Computed values

Crystal	Symmetry	Functional	Average volume per atom [Å³/atom]	measured
CeNiP2	I-4m2, No. 119	r2SCAN	17	-
Ru2Rh9Pt	P4/mmm, No. 123	r2SCAN	14	-
Rb3SbH2	P-1, No. 2	r2SCAN+rVV10	32	-
Hf3Ni2Cu4	P-62m, No. 189	r2SCAN	15	-
Rb3PbMg2Cl9	P-3m1, No. 164	r2SCAN+rVV10	28	-
MoCr2Ge	P4_2/mmc, No. 131	r2SCAN	14	-
Rh3CuZn2	Cmmm, No. 65	r2SCAN	13	-
Ca3SbP	Cm, No. 8	r2SCAN+rVV10	31	-
C15H12N2O6	P-1, No. 2	r2SCAN+rVV10	9	-
AuGe5Te4	Cm, No. 8	r2SCAN+rVV10	25	-
Ce5Mn2B6	R-3m, No. 166	r2SCAN	16	-
VCrC	P2_1/c, No. 14	r2SCAN	10	-
TlBa6Te2I3	C2/m, No. 12	r2SCAN+rVV10	44	-
Pt2CuGe	P4/mmm, No. 123	r2SCAN	14	-
BaMgSnAs2	Cmc2_1, No. 36	r2SCAN+rVV10	30	-
C11H9NO4	P2_1, No. 4	r2SCAN+rVV10	9	-
Zr4GaAl	P4/mcc, No. 124	r2SCAN	21	-
Ti2Co	I4/mmm, No. 139	r2SCAN	14	Ti2Co (Fd-3m): volume 12.70 Å³/atom (diffraction)
LaPd2Ag	Pmmn, No. 59	r2SCAN	21	-
Nb4RhIr3	Pmmm, No. 47	r2SCAN	16	-
Sc4Rh2CuAu	R-3m, No. 166	r2SCAN	17	-
Ag3Te2Cl2	C2/m, No. 12	r2SCAN+rVV10	25	-
FrMnCl3	P6_3/mmc, No. 194	r2SCAN+U+rVV10	29	-
Nb12Al3Sb	Pmmm, No. 47	r2SCAN	18	-